Simulation summary

Within HSEsol, Li2Mg3Te4 (space group P-3m1) is found to have a computed energy gap of 1.88 eV.
corundum-type Co2O3 was studied in PBE+U, where its average volume per atom equals 8.7 Å³ per atom.
Within r²SCAN+rVV10, MoCl3 (space group C2/c) is found to have a computed energy gap of 2.08 eV.
BaBi2O6 (space group P-31m, trigonal) (start: r²SCAN) was studied in G0W0@r²SCAN, where its minimum direct gap from r²SCAN-based G₀W₀ equals 3.25 eV and its Eg,dir − Eg (G0W0 on r2SCAN) equals 0.07 eV. When BaBi2O6 (P-31m) is measured, the optical gap is 1.93 eV (diffuse reflectance).
PbB2O3F2 (space group P-3, trigonal) was studied in r²SCAN+rVV10, where its net magnetization equals 0.00 μB per atom.
Within DFT-r2SCAN, Cs2Rb5CuF9 (space group C2/m, monoclinic) is found to have an average volume per atom of 22.1 Å³ per atom.
Within r²SCAN+D4, PH4F (space group R3m, rhombohedral) is found to have a ΔEf of -0.50 eV atom⁻¹.
Within r²SCAN+U, NaNiF6 (space group R-3, rhombohedral) is found to have a maximum on-site magnetic moment of 0.15 Bohr magnetons, a saturation magnetization of 0.12 T, an abs(P(EF)) of 100 % and a FM stabilisation energy against the most favourable competing order of 21 meV per magnetic atom.
CaLa3V4O12 (space group Pm) was studied in DFT-r2SCAN, where its ΔEf equals -3.23 eV atom⁻¹.
CoNbTe2 (space group Pmna, orthorhombic) was studied in r²SCAN+rVV10, where its average volume per atom equals 22.7 Å³ per atom. Measurements on CoNbTe2 (Cmce) find a volume of 22.05 Å³/atom (diffraction).
Cs2AgGaBr6 (space group R-3m) was studied in DFT-HSE06, where its computed direct gap Eg^dir equals 1.82 eV.
CoCl2·2H2O (space group C2/m, monoclinic) was studied in r²SCAN+rVV10, where its maximum on-site magnetic moment equals 2.51 Bohr magnetons, its saturation magnetization equals 0.00 T and its FM stabilisation energy against the most favourable competing order equals -3 meV per magnetic atom. Measurements on it find an ordered moment of 3.3 μB (single crystal, for Co, neutron diffraction) and a saturation moment per atom of 0.3333 μB (in a saturating field, 4 K, magnetization).
Cs2CaGe4 (space group R3, rhombohedral) was studied in DFT-HSE06, where its computed direct gap Eg^dir equals 1.87 eV, its density equals 3.87 g/cm^3 and its decomposition energy (negative if stable) equals 83 meV/atom.
WMn4Ni (space group P4/mmm) was studied in DFT-r2SCAN, where its ΔEf equals 0.01 eV atom⁻¹.
NaLi2DyI6 (space group C2, monoclinic) was studied in r²SCAN+rVV10, where its ΔEf equals -1.46 eV atom⁻¹.
Within DFT-HSE06, SnO·2H2O (space group Cmc21, orthorhombic) is found to have a computed direct gap Eg^dir of 3.62 eV.
CdSiF6 (space group Fm-3m, cubic) was studied in DFT-r2SCAN, where its ΔEf equals -3.06 eV atom⁻¹.
CsV3Sn3Sb2 (space group P3m1) was studied in DFT-PBEsol, where its density equals 6.11 g/cm^3 and its total DOS at the Fermi energy equals 0.31 per eV per atom.
orthorhombic YFeO3 (space group Pnma) was studied in DFT-r2SCAN, where its maximum on-site magnetic moment equals 3.80 Bohr magnetons, its saturation magnetization equals 0.00 T and its FM stabilisation energy against the most favourable competing order equals -279 meV per magnetic atom. Measurements on it find a saturation magnetisation of 0.011 T (300 K, weak ferromagnet, canted sublattices).
Within DFT-r2SCAN, ZnIr(CN)2 (space group Cmcm) is found to have a density of 5.39 g/cm^3, an atomisation energy per atom of 5.33 eV atom⁻¹ and a total DOS at the Fermi energy of 0.093 per eV per atom.
BaCuSn3 (space group I4mm, tetragonal) was studied in DFT-r2SCAN, where its ΔEf equals -0.42 eV atom⁻¹.
Within DFT-r2SCAN, SrCaCu (space group R-3m) is found to have an average volume per atom of 36.0 Å³ per atom.
VSCl (space group I41md, tetragonal) was studied in DFT-r2SCAN, where its density equals 3.26 g/cm^3, its decomposition energy (negative if stable) equals 47 meV/atom and its atomisation energy per atom equals 4.34 eV atom⁻¹.
Rb2Pt4AgTl3 (space group P-4m2, tetragonal) was studied in DFT-r2SCAN, where its net magnetization equals 0.00 μB per atom.